Calculated properties

DFT (PBEsol) run on φ-AgIn2 (I4/mcm, #140), under uniaxial strain of +1% in the [110] direction finished: mean atomic volume = 22 Å3/atom [experiment: unstrained AgIn2 (I4/mcm): volume = 22.17 Å³/atom (diffraction)]
r2SCAN meta-GGA run on LaInMgTeSe2 (Pm) finished: E_form = -1.3 eV atom⁻¹
HSE06 hybrid DFT run on rhombohedral Li3CuBr6 (R3, #146) finished: magnetization M = 0.2 Bohr magnetons per atom
DFT-LDA run on rhombohedral NbSnPtSe6 (R3, #146), pressurized to 1 GPa finished: computed band gap = 0.0 eV
DFT (PBEsol) run on orthorhombic InSbTe2 (Imma, #74) finished: energy relative to the R-3m ordering = 10.24 meV atom⁻¹
PBEsol+DMFT run on HMnOI (Pmc21), -3% biaxial strain in the (010) plane finished: maximum long-time d-shell magnetic moment in the paramagnetic phase = 4.877 Bohr magnetons, largest instantaneous d-shell magnetic moment = 4.889 Bohr magnetons
DFT (PBEsol) run on orthorhombic Na2CuBr4 (Cmmm, #65) finished: computed band gap = 0.0 eV
r2SCAN meta-GGA run on monoclinic ordered Zn0.5Cd0.5GePAs (C2, #5), under +3% shear between [010] and [100] finished: electron effective mass = 0.07 m₀
HSE06 hybrid DFT run on tetragonal NbTa2Fe3 (P4/mmm, #123) finished: magnetization M = 0.6 Bohr magnetons per atom
HSE06 hybrid DFT run on tetragonal MoRhNiAg (P4mm, #99) finished: computed band gap = 0.0 eV
TM run on rhombohedral Sr8InN4 (R-3m, #166) (remark: doubtful: it includes the strain energy of another functional's geometry) finished: E_form = -0.5 eV atom⁻¹
r2SCAN+rVV10 run on trigonal Ba3Ta2CrO9 (P-3m1, #164) finished: DOS within ~0.4 eV of EF = 0.136 states/eV per atom, spin polarization around the Fermi energy = -69.99 %, maximum site-projected spin moment = 2.306 Bohr magnetons
HSE06 hybrid DFT run on tetragonal NiZnAs (P4/nmm, #129) (remark: doubtful: it includes the strain energy of another functional's geometry) finished: E_form = -0.3 eV atom⁻¹
MACE-MPA-0 (machine-learned potential) run on rhombohedral LuBiC3N6 (R3, #146) finished: E_form = -0.4 eV atom⁻¹
DFT (PBEsol) run on Y3CoZn2 (P4/mmm), at 2 GPa finished: spin polarization around the Fermi energy = -11.61 %, maximum site-projected spin moment = 0.675 Bohr magnetons, spin-orbit-induced magnetic anisotropy energy (positive for an easy axis) = 0.006 meV atom⁻¹, magnetocrystalline anisotropy energy density (positive for an easy axis) = 0.050 MJ/m³, orbital moment m_orb of the most strongly magnetic element = 0.050 Bohr magnetons
DFT (PBEsol) run on orthorhombic VMnIrAu (Pmmm, #47) (remark: doubtful) finished: mean atomic volume = 14 Å3/atom